First-principles data

Q: What does MS2 give for wurtzite AsB (space group P63mc, no. 186)?
A: The elastic constant C33 is 395.4 GPa and the elastic constant C44 is 115.6 GPa.

Q: What does DFT (PBEsol) give for Ca3HgO4 (space group P4/mmm, no. 123)?
A: The elastic constant C33 is 207.0 GPa, the elastic constant C44 is 57.96 GPa, the Poisson's ratio (Hill average) is 0.280, the longitudinal speed of sound in a polycrystal is 5.851 km/s, the transverse speed of sound in a polycrystal is 3.234 km/s and the elastic Debye temperature is 448.4 K.

Task: estimate the r2SCAN meta-GGA result for InO3Y (space group R32, no. 155).
Answer: elastic constant C33 202.8 GPa, elastic constant C44 64.33 GPa, Poisson's ratio (Hill average) 0.326, longitudinal speed of sound in a polycrystal 6.356 km/s, transverse speed of sound in a polycrystal 3.232 km/s and elastic Debye temperature 450.6 K

Task: estimate the DFT-LDA result for Ge3Si2Sn (space group I-4m2, no. 119).
Answer: elastic constant C33 126.8 GPa and elastic constant C44 62.17 GPa

Task: estimate the r²SCAN+D3(BJ) result for InGaSe2 (space group P-6m2).
Answer: elastic constant C33 45.10 GPa, elastic constant C44 9.65 GPa and Poisson's ratio (Hill average) 0.262

Task: estimate the r²SCAN+D3(BJ) result for Ca2F6Sr (space group I4/mmm, no. 139).
Answer: elastic constant C33 161.7 GPa, elastic constant C44 33.82 GPa, Poisson's ratio (Hill average) 0.295, longitudinal speed of sound in a polycrystal 6.182 km/s, transverse speed of sound in a polycrystal 3.332 km/s and elastic Debye temperature 457.6 K

Q: What does DFT (PBE) give for ordered ZnS0.5Se0.5 (space group P-4m2, no. 115)?
A: The elastic constant C33 is 87.80 GPa, the elastic constant C44 is 40.62 GPa, the Poisson's ratio (Hill average) is 0.296, the longitudinal speed of sound in a polycrystal is 4.749 km/s, the transverse speed of sound in a polycrystal is 2.556 km/s and the elastic Debye temperature is 303.9 K.

Task: estimate the DFT (PBEsol) result for ordered CdS0.5Se0.5 (space group P3m1, no. 156).
Answer: elastic constant C33 88.51 GPa, elastic constant C44 13.62 GPa, Poisson's ratio (Hill average) 0.371, longitudinal speed of sound in a polycrystal 3.840 km/s, transverse speed of sound in a polycrystal 1.740 km/s and elastic Debye temperature 195.9 K

Task: estimate the PBE+D3(BJ) result for NbSeTe (space group P-6m2, no. 187).
Answer: elastic constant C33 74.60 GPa and elastic constant C44 10.75 GPa

Task: estimate the PBE+D3(BJ) result for ZrTiSe4 (space group P-3m1).
Answer: elastic constant C33 58.27 GPa, elastic constant C44 18.60 GPa and Poisson's ratio (Hill average) 0.209

Q: What does BLYP give for wurtzite BP?
A: The elastic constant C33 is 420.0 GPa, the elastic constant C44 is 135.6 GPa, the Poisson's ratio (Hill average) is 0.103, the Vickers hardness (empirical estimate) is 24.16 GPa, the longitudinal speed of sound in a polycrystal is 11.24 km/s and the transverse speed of sound in a polycrystal is 7.477 km/s.
When BP (F-43m) is measured, the Poisson's ratio is 0.15 (polycrystal, derived from nanoindentation modulus and X-ray bulk modulus). When BP (cubic, F-43m) is measured, the Knoop hardness is 3200 kgf/mm², or 31.38 GPa (298 K).

Q: What does DFT (PBE) give for CdZnTe2 (space group R3m)?
A: The elastic constant C33 is 71.80 GPa, the elastic constant C44 is 14.91 GPa, the Poisson's ratio (Hill average) is 0.309, the longitudinal speed of sound in a polycrystal is 3.325 km/s, the transverse speed of sound in a polycrystal is 1.749 km/s and the elastic Debye temperature is 181.9 K.

Q: What does DFT (PBE) give for Al2GaInSb4 (space group P-4m2, no. 115)?
A: The elastic constant C33 is 68.97 GPa and the elastic constant C44 is 32.83 GPa.

Q: What does DFT-LDA give for wurtzite AsGa?
A: The elastic constant C33 is 163.4 GPa, the elastic constant C44 is 36.82 GPa, the Poisson's ratio (Hill average) is 0.244, the Vickers hardness (empirical estimate) is 6.850 GPa, the longitudinal speed of sound in a polycrystal is 4.977 km/s and the transverse speed of sound in a polycrystal is 2.895 km/s.
When AsGa (F-43m) is measured, the Poisson's ratio is 0.24, the Vickers hardness is 6.8 GPa (load 0.5 N, 295 K), the longitudinal speed of sound is 5.24 km/s and the transverse speed of sound is 3.35 km/s (300 K).

Task: estimate the rVV10 result for I2Zn (space group P42/nmc, no. 137).
Answer: elastic constant C33 22.12 GPa, elastic constant C44 9.64 GPa and Poisson's ratio (Hill average) 0.296

Q: What does DFT-LDA give for 2H-MoS2 (at 1 GPa)?
A: The elastic constant C33 is 89.71 GPa and the elastic constant C44 is 26.97 GPa.
Measurements on MoS2 (2H, P63/mmc) at ambient pressure find a C33 of 52 GPa (picosecond interferometry). Measurements on MoS2 (P63/mmc) find a C44 of 18.1 GPa (extrapolated to the bulk, at room temperature, by Raman spectroscopy of interlayer modes, on thin flakes of 2 to 13 layers).

Q: What does DFT (PBEsol) give for Th2Al (space group I4/mcm)?
A: The elastic constant C33 is 85.00 GPa, the elastic constant C44 is 42.21 GPa, the Poisson's ratio (Hill average) is 0.325, the longitudinal speed of sound in a polycrystal is 3.327 km/s, the transverse speed of sound in a polycrystal is 1.694 km/s and the elastic Debye temperature is 188.3 K.

Q: What does DFT-LDA give for GeI2La2 (space group R-3m, no. 166)?
A: The elastic constant C33 is 32.40 GPa, the elastic constant C44 is 10.42 GPa and the Poisson's ratio (Hill average) is 0.260.

Q: What does rVV10 give for ordered W0.5Mo0.5Te2 (space group P-6m2, no. 187)?
A: The elastic constant C33 is 50.29 GPa, the elastic constant C44 is 16.76 GPa and the Poisson's ratio (Hill average) is 0.221.

Task: estimate the DFT (PBEsol) result for AgIn2LiS4 (space group I-4, no. 82) (constrained to the LiAgIn2Se4 lattice).
Answer: elastic constant C33 43.29 GPa and elastic constant C44 23.27 GPa

Task: estimate the WC result for WZ AlAs.
Answer: elastic constant C33 147.4 GPa, elastic constant C44 30.85 GPa, Poisson's ratio (Hill average) 0.277, Vickers hardness (empirical estimate) 5.733 GPa, longitudinal speed of sound in a polycrystal 5.780 km/s and transverse speed of sound in a polycrystal 3.208 km/s
Experimentally, AlAs (F-43m) has a Poisson's ratio of 0.27 and a longitudinal speed of sound of 5.7 km/s (approximate, derived from GaAs/AlAs superlattice line frequencies with elastic model, along growth axis, Raman folded acoustic phonons). Experimentally, AlAs (zincblende, F-43m) has a Vickers hardness of 5 GPa.

Q: What does DFT (PBE) give for ordered ZnS0.5Te0.5 (space group R3m, no. 160)?
A: The elastic constant C33 is 103.6 GPa, the elastic constant C44 is 22.11 GPa, the Poisson's ratio (Hill average) is 0.291, the longitudinal speed of sound in a polycrystal is 4.232 km/s, the transverse speed of sound in a polycrystal is 2.297 km/s and the elastic Debye temperature is 261.2 K.

Task: estimate the DFT (PBEsol) result for Al6NbW (space group P4/mmm, no. 123).
Answer: elastic constant C33 285.8 GPa, elastic constant C44 107.2 GPa, Poisson's ratio (Hill average) 0.236, longitudinal speed of sound in a polycrystal 6.660 km/s, transverse speed of sound in a polycrystal 3.914 km/s and elastic Debye temperature 520.8 K

Q: What does DFT (PBE) give for Ba2O4Sn (space group I4/mmm, no. 139)?
A: The elastic constant C33 is 177.9 GPa, the elastic constant C44 is 42.96 GPa, the Poisson's ratio (Hill average) is 0.272, the longitudinal speed of sound in a polycrystal is 5.084 km/s, the transverse speed of sound in a polycrystal is 2.845 km/s and the elastic Debye temperature is 365.8 K.

Q: What does rev-vdW-DF2 give for h-BN (space group P63/mmc, no. 194) (at 2 GPa)?
A: The elastic constant C33 is 57.54 GPa, the elastic constant C44 is 5.82 GPa and the Poisson's ratio (Hill average) is 0.235.
In experiments on BN (hexagonal, P63/mmc) at ambient pressure, the C33 is 32.4 GPa, the C44 is 6.2 GPa (Raman spectroscopy) and the Poisson's ratio is 0.23.

Q: What does DFT (PBE) give for ordered In0.5Ga0.5As (space group P-4m2, no. 115) (constrained to the InGaP2 lattice)?
A: The elastic constant C33 is 120.6 GPa and the elastic constant C44 is 42.30 GPa.

Task: estimate the DFT (PBE) result for wurtzite InP (space group P63mc).
Answer: elastic constant C33 119.4 GPa, elastic constant C44 25.78 GPa, Poisson's ratio (Hill average) 0.278, Vickers hardness (empirical estimate) 4.672 GPa, longitudinal speed of sound in a polycrystal 4.689 km/s and transverse speed of sound in a polycrystal 2.599 km/s
Experimentally, InP (F-43m) has a Poisson's ratio of 0.36, a longitudinal speed of sound of 5.16 km/s and a transverse speed of sound of 3.1 km/s. Experimentally, InP (zinc blende, F-43m) has a microindentation hardness of 430 kgf/mm² (20 g load, PMT-3 microhardness tester).

Task: estimate the DFT (PBE) result for wurtzite CdTe (space group P63mc) (started as wurtzite).
Answer: elastic constant C33 61.82 GPa, elastic constant C44 11.01 GPa, Poisson's ratio (Hill average) 0.335, longitudinal speed of sound in a polycrystal 3.085 km/s, transverse speed of sound in a polycrystal 1.538 km/s and elastic Debye temperature 155.2 K
Experiment gives CdTe (F-43m) a Poisson's ratio of 0.4 and a Debye temperature of 160 K (calorimetric, limit T to 0 K). Experiment gives CdTe (zincblende, F-43m) a longitudinal speed of sound of 3.35 km/s and a transverse speed of sound of 1.7 km/s (300 K).

Q: What does DFT (PBE) give for GePd3Y (space group P4mm, no. 99)?
A: The elastic constant C33 is 159.9 GPa and the elastic constant C44 is 31.27 GPa.

Q: What does DFT-LDA give for hexagonal GaN (constrained to the AlN lattice)?
A: The elastic constant C33 is 500.7 GPa, the elastic constant C44 is 93.39 GPa, the Poisson's ratio (Hill average) is 0.339, the longitudinal speed of sound in a polycrystal is 8.064 km/s, the transverse speed of sound in a polycrystal is 3.981 km/s and the elastic Debye temperature is 614.6 K.
Measurements on unstrained GaN (P63mc) find a C33 of 398 GPa (single crystal, 300 K), a C44 of 105 GPa (single crystal, 300 K), a longitudinal speed of sound of 7.8 km/s (from the single-crystal elastic constants) and a transverse speed of sound of 4.44 km/s (from the single-crystal elastic constants). Measurements on unstrained GaN (wurtzite, P63mc) find a Poisson's ratio of 0.23 and a Debye temperature of 636 K (0 K, from elastic constants, derived from measured elastic constants).

Task: estimate the r2SCAN meta-GGA result for trigonal Se (space group P3121).
Answer: elastic constant C33 82.34 GPa, elastic constant C44 15.45 GPa, Poisson's ratio (Hill average) 0.273, longitudinal speed of sound in a polycrystal 2.386 km/s, transverse speed of sound in a polycrystal 1.335 km/s and elastic Debye temperature 144.6 K
As measured, Se (P3121) has a C33 of 74.1 GPa (hexagonal, single crystal, 300 K), a C44 of 18.3 GPa (single crystal), a Poisson's ratio of 0.27 (from measured elastic constants, ultrasonic), a longitudinal speed of sound of 3350 m/s (293 K) and a Debye temperature of 151 K (trigonal, measured at about half the Debye temperature). As measured, Se (amorphous) has a transverse speed of sound of 0.96 km/s (290 K).

Q: What does DFT (PBEsol) give for Ag3SCl (space group R3)?
A: The elastic constant C33 is 69.62 GPa, the elastic constant C44 is 13.62 GPa, the Poisson's ratio (Hill average) is 0.391, the longitudinal speed of sound in a polycrystal is 3.510 km/s, the transverse speed of sound in a polycrystal is 1.483 km/s and the elastic Debye temperature is 182.6 K.